Calculations on δ-NW with MACE-MPA-0 (machine-learned potential) yield a cell volume per atom of 9.8 Å3/atom. Experiment gives it a volume of 10.23 Å³/atom (diffraction).
Calculations on CNNb2 (Amm2) with DFT-PBE yield a formation energy of -0.72 eV atom⁻¹.
With DFT (LDA), we obtain for Cs2S3 (100) (Cmc21) (thickness t = 15.1 Å) a valence band maximum below the vacuum level of 4.29 eV.
With DFT (LDA), we obtain for cubic K3Sb (110) (Fm-3m) (thickness t = 17.4 Å) (remark: doubtful: the cells may differ in a second way, such as a distortion that only some of them made, so their differences needn't come from the stated change) a shortest interatomic distance of 3.345 angstrom.
Calculations on AlAsB2P2 (11-20) (P3m1) (thickness t = 7.0 Å) with DFT-PBE yield an electron affinity (EA) of 4.62 eV.
Calculations on a (11-20) film of GaAlAs2 (about 8 Å thick ({110} on the underlying cubic axes), with P for the outermost As) with DFT-PBE yield a valence band maximum below the vacuum level of 5.30 eV.
Calculations on neutral Pd_Ti in MnPd2Sb2Ti (R3m) (24-atom simulation cell, with respect to the elemental phases) with PET-OMat-S (machine-learned potential) yield an E_f of 0.78 eV.
Calculations on GaO3Sc (001) (Pnma) (thickness t = 7.5 Å) with DFT-PBEsol yield an E_surf of 1.51 J/m².
Calculations on neutral Vac_N (site 4 of 8) in Ge3N8Si3 (Cc) (28-atom simulation cell, with respect to the elemental phases) with MACE-MPA-0 (machine-learned potential) yield an E_f of 3.65 eV.
Calculations on CoFeNi (100) (I4mm) (thickness t = 4.9 Å) with DFT (LDA) yield a magnetic moment of 1.69 μ_B/atom.
Calculations on MoSi4W (110) (C2/m) (thickness t = 8.9 Å) with RPBE yield a WF of 4.81 eV.
With PBE+D3(BJ), we obtain for neutral H_i in cubic H2Lu (calculated in a cell of 24 atoms) a density of states N(E) averaged over approximately EF ± 0.4 eV of 0.175 states/eV per atom.
Calculations on L12 Al3Sc (111) (thickness t = 9.4 Å) with DFT-PBEsol yield an E_surf of 1.40 J/m².
With DFT-PBEsol, we obtain for millerite (NiS) (R3m) a formation energy of -0.47 eV atom⁻¹. In experiments on it, the formation enthalpy is -82 kJ/mol (millerite, 298.15 K).
Calculations on neutral As_Al (site 2 of 6) in Al6AsSb5 (Pm) (24-atom simulation cell, with respect to the elemental phases) with DFT (LDA) (remark: doubtful: it includes the strain energy of another functional's geometry) yield an E_f of 1.48 eV.
With HSE06@PBE, we obtain for Mg2Te5Zn3 (Imm2) a calculated energy gap of 2.48 eV.
Calculations on GeNi2Si (100) (Pmn21) (thickness t = 8.5 Å) with AM05 yield a WF of 4.42 eV.
With DFT-PBEsol, we obtain for Au substituting for Zn in Mg3Zn2O5 (C2/m) (1 in 6) a unit-cell edge length a of 9.984 angstrom, a b of 2.991 angstrom, a lattice parameter c of 7.417 angstrom, an average distance from the impurity site to the 6 nearest atoms of 2.294 angstrom and a ΔV/V (per-atom volumes) of 2.911 %.
With DFT-PBEsol, we obtain for I_Se (site 1 of 3) in a sheet of As2Se3 (doped with 8.33% iodine) (remark: doubtful) a WF of 4.30 eV.
With TPSS, we obtain for P_Te (3-fold site) in S2Sb2SnTe2 (R3m) (1 of 8 replaced) a calculated HOMO-LUMO gap of 0.000 eV.
With HSE06+D3(BJ), we obtain for m-HfO2 (001) (thickness t = 13.2 Å) a calculated energy gap of 5.32 eV. Experiment gives bulk HfO2 (monoclinic, P21/c) a band gap of 5.7 eV.
With DFT-PBE, we obtain for Cd substituting for Al in Cr2AlB2 (Cmmm) (under +1% of biaxial strain in the (100) plane (on the ordered crystal's own axes), 1 in 5) (remark: doubtful: it includes the strain energy of another functional's geometry) a substitution energy of 2.34 eV.
Calculations on neutral Vac_Ge (site 2 of 6) in CGe6Si5 (P3m1) (calculated in a cell of 36 atoms) with GFN1-xTB (tight binding) yield a density of states N(E) averaged over approximately EF ± 0.4 eV of 0.288 states/eV per atom.
With DFT-PBEsol, we obtain for AuAg3 (R-3m) a cell volume per atom of 16.7 Å3/atom.
With DFT (r2SCAN), we obtain for Au_Ag (site 1 of 2) in Ag (R-3m) (doped with 16.7% gold) a density of states N(E) averaged over approximately EF ± 0.4 eV of 0.261 states/eV per atom.
Calculations on MgO2Zn (P4/mmm) with PBEsol+U yield a calculated energy gap of 2.23 eV. In the lab, Mg0.5Zn0.5O (alloy) shows a band gap of 4.5 eV (film).
With DFT (LDA), we obtain for the (110) surface of Cs2SiF6 (Fm-3m) (9.4 Å film) an electron affinity (EA) of 1.64 eV.
With DFT-PBE, we obtain for CrN3Ti2 (010) (Immm) (thickness t = 4.2 Å) an average nearest-neighbor distance ⟨dNN⟩ of 2.039 angstrom, a vertical distance between the film's topmost and bottommost nuclei of 2.443 angstrom and a shortest interatomic distance of 2.010 angstrom.
With DFT-PBEsol, we obtain for Pb2STe (P4/mmm) a cell volume per atom of 30.4 Å3/atom.
With DFT (r2SCAN), we obtain for Zn substituting for B in MoB4 (Immm) (1 in 20) (remark: doubtful: it includes the strain energy of another functional's geometry) a substitution energy of 2.06 eV.
Calculations on GeSi2Sn5 (Cm) with SevenNet-l3i5 (machine-learned potential) yield a compression modulus of 48 GPa.
Calculations on a sheet of Mo2S2SeTe with DFT-PBE (remark: doubtful) yield an electron affinity (EA) of 3.49 eV.